{"compound": "Y₆Si₂PTe₃", "space_group": "C2/m", "method": "DFT-r2SCAN", "unit-cell edge length a [Å]": 18.62, "lattice constant b [Å]": 4.201, "c-axis length [Å]": 8.572}
{"compound": "BaYb₂NiO₅", "system": "(100) slab, about 7 Å thick", "method": "DFT-PBEsol", "unit-cell edge length a [Å]": 5.616, "lattice constant b [Å]": 11.08, "avg. NN distance rNN [Å]": 2.110, "thickness between the outermost atoms [Å]": 6.226}
{"compound": "CuZnBi", "space_group": "F-43m", "system": "Te substituting for Bi, 12.5% Te", "method": "DFT-r2SCAN", "unit-cell edge length a [Å]": 6.221, "mean distance between the dopant and its 4 nearest neighbours [Å]": 2.639, "change in average atomic volume [%]": -0.202}
{"compound": "beta-GaTe", "system": "scandium dopant on a tellurium site, 1 in 16", "method": "r2SCAN+D3(BJ)", "unit-cell edge length a [Å]": 4.039, "c-axis length [Å]": 16.46, "mean distance between the dopant and its 3 nearest neighbours [Å]": 2.828, "change in average atomic volume [%]": -4.635}
{"compound": "MgCu₂O₃", "space_group": "Pmmn", "method": "DFT-r2SCAN", "unit-cell edge length a [Å]": 4.017, "lattice constant b [Å]": 9.358, "c-axis length [Å]": 3.179, "experimental value": "a = 4, b = 9.35, c = 3.19 Å (diffraction, on the paper's own axes)"}
{"compound": "Ge₆SiC", "space_group": "Cm", "method": "DFT-r2SCAN", "unit-cell edge length a [Å]": 12.58, "lattice constant b [Å]": 3.763, "c-axis length [Å]": 6.602, "mass per unit volume [g/cm³]": 5.136, "avg. NN distance rNN [Å]": 2.221, "lattice angle β of the conventional cell [degrees]": 100.1}
{"compound": "MoPd12Sn3", "space_group": "P4/mmm", "system": "Ga substituting for Sn (site 1 of 2), 1 in 6", "method": "DFT-r2SCAN", "unit-cell edge length a [Å]": 3.963, "c-axis length [Å]": 15.88, "mean distance between the dopant and its 12 nearest neighbours [Å]": 2.785, "change in average atomic volume [%]": -1.027}
{"compound": "CaLaZnIn", "system": "(110) slab, about 8 Å thick", "method": "DFT-PBEsol", "unit-cell edge length a [Å]": 5.333, "lattice constant b [Å]": 7.542, "avg. NN distance rNN [Å]": 3.162, "thickness between the outermost atoms [Å]": 5.490}